First-principles data

Crystal  Space group  Case  expt.  Method  Remark  Result
strontium calcium oxide SrCaO2  R-3m  -1.2% strain applied along the [0001] axis  -  GGA-PBE  -  mean electron effective mass 0.55 m_e
intermetallic KPtIn  F-43m  -  -  SevenNet-0 (machine-learned potential)  -  volume 27.9 Å³/atom
Mo2S3Se  Imm2  -  -  GFN1-xTB (tight binding)  doubtful: it relaxed to a cell whose proportions differ from the given one's by over 8%  computed smallest direct gap 0.890 eV
beryllium mercury zinc sulfide BeHgZn6S8  P3m1  -  -  PBE+D3(BJ)  -  computed smallest direct gap 1.280 eV
3C-AlN  -  -  AlN (P63mc): volume = 10.43 Å³/atom (diffraction)  GGA-PBEsol  -  volume 10.5 Å³/atom
TiSiO4  F-43m  -  -  r²SCAN  -  formation energy -3.09 eV/atom
SiSn  Fm-3m  -  -  GGA-PBEsol  -  density of states within about 0.2 eV of the Fermi level 0.524 states/eV per atom; mean Fermi velocity 12.91 10⁵ m/s; shear modulus (Hill average) 23.76 GPa; Young's modulus (Hill average) 64.44 GPa; energy relative to the P3m1 structure 126.3 meV/atom; Poisson's ratio (Hill average) 0.356
intermetallic AgCuAl2  R3m  (11-20) in-plane biaxial strain of -1%  -  EAM (force field)  -  energy relative to the unstrained cell 1.639 meV/atom; mean in-plane stress, positive in tension -1.684 GPa
SnSi5C3Ge3  P3m1  -  -  GGA-PBE  -  volume 16.7 Å³/atom
intermetallic Mg2PtPb  P6_3/mmc  under 0.5 GPa  -  WC  -  density of states within about 0.2 eV of the Fermi level 0.201 states/eV per atom
alpha-quartz SiO2  P3_221  +3% strain applied along the [1-100] axis  unstrained SiO2 (quartz, P3121): band gap = 9.0 eV (approximate)  GW (G0W0 from PBEsol)  -  computed band gap 8.77 eV
cobalt tungsten phosphide CoWP  Pnma  under 3 GPa  -  DFT-LDA  -  volume 11.6 Å³/atom